Simulation summary

Crystal & Space group & experiment & Theory & Result \\
\hline
delafossite cuprous aluminate & R-3m & volume 10.04 Å³/atom (diffraction), linear thermal expansion coefficient 4.1 10⁻⁶/K (delafossite, along c, 298 to 1273 K), linear thermal expansion coefficient 4.1 10⁻⁶/K (delafossite, along c) & first-order quasi-harmonic phonons in HSE06 (with r2SCAN's k-mesh correction) & HSE06 volume at 300 K including vibrational effects 10.07 Å^3/atom; proportion of the positive thermal expansion contribution cancelled by negative-Grüneisen phonons at 300 K in HSE06 3 %; HSE06 a-axis CTE at 300 K 8.1 ×10⁻⁶ K⁻¹; coefficient of linear thermal expansion αb along b at 300 K calculated with the HSE06 hybrid functional 8.1 ×10⁻⁶ K⁻¹; HSE06 linear thermal expansivity parallel to c at T = 300 K 2.5 ×10⁻⁶ K⁻¹; HSE06 minimum directional coefficient of thermal expansion α_min at 300 K 2.5 ×10⁻⁶ K⁻¹ \\
La3GaO6 & Cmc2_1 & - & first-order quasi-harmonic phonons in HSE06 (with r2SCAN's k-mesh correction) & HSE06 volume at 300 K including vibrational effects 15.92 Å^3/atom; proportion of the positive thermal expansion contribution cancelled by negative-Grüneisen phonons at 300 K in HSE06 0.00 % \\
zinc silicate-II & - & Zn2SiO4 (R-3): volume 12.52 Å³/atom (diffraction) & first-order quasi-harmonic phonons in HSE06 (with r2SCAN's k-mesh correction) & HSE06 volume at 300 K including vibrational effects 11.51 Å^3/atom; proportion of the positive thermal expansion contribution cancelled by negative-Grüneisen phonons at 300 K in HSE06 30 % \\
ScSbO4 & P2_1/c & - & first-order quasi-harmonic phonons in HSE06 (with r2SCAN's k-mesh correction) & HSE06 volume at 300 K including vibrational effects 11.85 Å^3/atom; proportion of the positive thermal expansion contribution cancelled by negative-Grüneisen phonons at 300 K in HSE06 1 % \\
La3Ge6N11 & P4bm & - & first-order quasi-harmonic phonons in HSE06 (with r2SCAN's k-mesh correction) & HSE06 volume at 300 K including vibrational effects 14.28 Å^3/atom; proportion of the positive thermal expansion contribution cancelled by negative-Grüneisen phonons at 300 K in HSE06 4 % \\
Sr4Dy2NiAl2O11 & Immm & - & first-order quasi-harmonic phonons in HSE06 (with r2SCAN's k-mesh correction) & HSE06 volume at 300 K including vibrational effects 12.64 Å^3/atom; proportion of the positive thermal expansion contribution cancelled by negative-Grüneisen phonons at 300 K in HSE06 0.00 % \\
wurtz-kesterite Ag2ZnSiS4 & - & - & first-order quasi-harmonic phonons in HSE06 (with r2SCAN's k-mesh correction) & HSE06 volume at 300 K including vibrational effects 21.43 Å^3/atom; proportion of the positive thermal expansion contribution cancelled by negative-Grüneisen phonons at 300 K in HSE06 4 % \\
PrEu2TaO6 & P2_1/c & - & hybrid HSE06, at 300 K with vibrations & HSE06 volume at 300 K including vibrational effects 14.99 Å^3/atom \\